formula & space group & system & method & remark & volume [Å³/atom] & measured \\
\hline
ordered MgAl0.5In1.5O4 & R-3m, rhombohedral & - & r2SCAN & - & 12.0 & - \\
AlBiO2 & C2/m, monoclinic & - & HSE06 & - & 13.5 & - \\
BiF3 (bismuth trifluoride) & Cmcm, orthorhombic & - & PET-OMat-S+D3(BJ) (machine-learned potential) & - & 13.7 & BiF3 (Fm-3m): volume 12.09 Å³/atom (295 K, diffraction) \\
BaIr2As2 & I4/mmm, tetragonal & - & PBEsol & - & 20.8 & - \\
Au5Sn & R32 & - & PBEsol & - & 17.9 & volume 17.88 Å³/atom (diffraction) \\
tetragonal strontium titanate & - & - & rigid-ion Morse (force field) & doubtful & 12.1 & volume 11.84 Å³/atom (diffraction) \\
Cu3Sn & P6_3/mmc, hexagonal & - & MS1 & - & 13.7 & Cu3Sn (Cmcm): volume 14.29 Å³/atom (293 K, diffraction) \\
CaMg5As4 & P-3m1, trigonal & -3% biaxial strain in the (10-10) plane & PBEsol & - & 21.1 & - \\
SiSe2 & Ibam & at 2 GPa & HSE06+D3 & - & 25.7 & SiSe2 (Ibam) at ambient pressure: volume 28.25 Å³/atom (diffraction) \\
PtTe2 (platinum ditelluride) & Pnnm, orthorhombic & - & PBEsol & - & 25.3 & PtTe2 (P-3m1): volume 24.43 Å³/atom (diffraction) \\
Hf2TiCoV4Ge4 & Amm2, orthorhombic & - & SCAN+rVV10 & - & 15.1 & - \\
AuZn2Al & I-4m2, tetragonal & - & r2SCAN+SOC & - & 15.2 & - \\
ScRhCuSi2 & I-4m2, tetragonal & - & r2SCAN & - & 15.0 & - \\
TiNb5 & Cmmm & at 7.5 GPa & r2SCAN & - & 17.1 & - \\
La2AgAu3Si4 & C222, orthorhombic & - & PBEsol & - & 19.0 & - \\
Cu2As & P4/nmm, tetragonal & - & mBEEF & - & 13.6 & volume 14.21 Å³/atom (diffraction) \\
ordered Ta0.5Nb2.5V2 & Amm2, orthorhombic & - & PBEsol & - & 15.8 & - \\
NbV2 & Fd-3m, cubic & - & rMS-RPBEl & - & 15.1 & - \\
NbW6 & R-3m, rhombohedral & - & HSE12s & - & 16.0 & - \\
K2NiF4-type Sr2MnO4 & - & - & HSE06 & not the ground state & 12.7 & volume 12.80 Å³/atom (diffraction) \\
YFe2Ga2C & P4/mmm, tetragonal & - & HISS & - & 13.2 & - \\
GaAl4N2Sb3 & I-4m2 & - & HSE06 & doubtful: it relaxed to a cell whose proportions differ from the given one's by over 8% & 19.5 & - \\
ordered Mg0.2Hg0.8S0.8Se0.2 & R3m, rhombohedral & +1.6% biaxial strain in the (0001) plane & r2SCAN+D3(BJ) & - & 26.0 & - \\
ordered Cs0.5Rb0.5LiS & P4mm, tetragonal & - & optB88-vdW & - & 24.8 & - \\